With r2SCAN+D3(BJ)-ATM, we obtain for tetragonal FrTl$_2$NbS$_4$ in I$\bar{4}$2m (remark: doubtful) an effective mass of electrons of 1.29 m_0. With DFT-HSE06, we obtain for tetragonal Hf$_2$Mn in I4/mmm a density of states within about 0.2 eV of the Fermi energy of 0.882 states/eV per atom, a Fermi velocity averaged over the Fermi surface of 3.174 10⁵ m/s, a Voigt–Reuss–Hill shear modulus of 75.04 GPa, a Young's modulus (Voigt–Reuss–Hill average) of 188.6 GPa, a single-crystal elastic constant C11 of 280.4 GPa and a single-crystal elastic constant C12 of 60.16 GPa. Calculations on monoclinic Al$_2$IBr in C2/m (in the Ga$_2$IBr lattice) with HISS+SOC yield a computed direct band gap of 1.627 eV. With PET-OMat-S (machine-learned potential), we obtain for RhTeS2 in C2/m (+1.6% biaxial strain in the (001) plane) (remark: without LO-TO splitting) a maximum zone-center phonon frequency (no LO-TO splitting) of 330 cm⁻¹. Calculations on orthorhombic PbGe in Imm2 with r2SCAN+SOC yield a density of states within about 0.2 eV of the Fermi energy of 0.120 states/eV per atom. With DFT-PBEsol, we obtain for orthorhombic BaSrHgSb$_2$ in Cmc2$_1$ a Voigt–Reuss–Hill shear modulus of 18.98 GPa, a Young's modulus (Voigt–Reuss–Hill average) of 47.95 GPa, a Voigt-Reuss-Hill Poisson ratio ν$_{VRH}$ of 0.263, a longitudinal sound velocity v$_l$ (polycrystalline) of 3.001 km s⁻¹, an isotropic aggregate V$_S$ of 1.702 km s⁻¹ and a Debye temperature from elastic constants of 174.1 K. With BEEF-vdW, we obtain for orthorhombic Ca$_2$Zn$_4$B$_4$ON in Cmmm a density of states within about 0.4 eV of the Fermi energy of 0.241 states/eV per atom. With LAK, we obtain for cubic LiCu$_3$ in Pm$\bar{3}$m (under +3.6% shear between [110] and [001]) a strain energy per atom of 2.529 meV/atom and a shear stress τ of 1.990 GPa. Calculations on orthorhombic MnCo$_2$In$_3$ in Cmmm with r2SCAN+rVV10 yield a density of states within about 0.2 eV of the Fermi energy of 0.521 states/eV per atom, a spin polarization near the Fermi level of -25.95 % and a maximum site-projected spin moment of 3.545 μ_B. In the lab, unstrained PtSn2 (Fm-3m) shows a volume of 22.19 Å³/atom (diffraction). With DFT-PBEsol, we obtain for fluorite-type PtSn$_2$ (-1.2% (110) biaxial strain) a mean atomic volume of 22 Å^3/atom. Calculations on cubic Al$_3$InN$_4$ in P$\bar{4}$3m with DFT-PBEsol yield a mean atomic volume of 12 Å^3/atom. With DFT-HSE06, we obtain for orthorhombic AuGaTeSe in I2$_1$2$_1$2$_1$ a m$_h$* (harmonic average over directions) of 0.085 m_0.